DFT-PBE run on PbSnSTe [Pmm2, #25], +1.5% biaxial strain in the (001) plane (remark: doubtful: the gap is so narrow that the bands may be crossed or inverted) finished: calculated direct band gap = 0.097 eV
DFT-PBE run on bismuth scandate [R3m, #160], on the lattice of BiFeO3 finished: calculated direct band gap = 2.760 eV
WC run on silica [P6322, #182], +2.4% biaxial strain in the (10-10) plane finished: calculated direct band gap = 5.442 eV [experiment: unstrained SiO2 (P42/mnm): optical gap 8.75 eV (single crystal, 290 K, optical absorption threshold)]
r2SCAN+D3(BJ)-ATM run on Sc2InGaO6 [R3], +2% biaxial strain in the (11-20) plane, other dimensions held finished: calculated direct band gap = 4.276 eV
PBE0@PBE run on YLuAl2O6 [I-42m, #121] finished: calculated direct band gap = 6.391 eV
rev-vdW-DF2 run on ZnSnO2 [P4/nmm, #129] finished: calculated direct band gap = 1.529 eV
optB88-vdW run on ordered W0.25Mo0.75Te2 [Imm2, #44], -0.5% uniaxial strain along [001] finished: calculated direct band gap = 0.935 eV
GW (G0W0@PBEsol) run on zinc-blende BeSe [F-43m] finished: calculated direct band gap = 5.731 eV [experiment: smallest direct gap 5.5 eV (zincblende, direct gap at zone centre)]
PBE+D4 run on magnesium iodide [R-3m, #166], -2.4% biaxial strain in the (0001) plane, other dimensions held finished: calculated direct band gap = 3.643 eV
HSE06@PBE run on MoSSe [Cm] finished: calculated direct band gap = 1.665 eV
PBE0 run on InAlB2N4 [Pm] finished: calculated direct band gap = 2.717 eV
DFT-PBE run on bismuth disulfide [C2/m, #12], -0.8% uniaxial strain along [100] finished: calculated direct band gap = 1.228 eV
GW (G0W0@PBE) run on tetragonal lead titanate finished: calculated direct band gap = 4.433 eV
hybrid DFT (HSE06) run on aluminum antimonide finished: calculated direct band gap = 2.295 eV [experiment: smallest direct gap 2.22 eV (300 K)]
GW (G0W0@PBE) run on ScInGaN3 [P3m1, #156], +0.75% uniaxial strain along [1-100] finished: calculated direct band gap = 1.309 eV
HSE06@PBE run on Cs5NaSe3 [P-62m, #189], on the lattice of Rb5NaSe3 finished: calculated direct band gap = 2.193 eV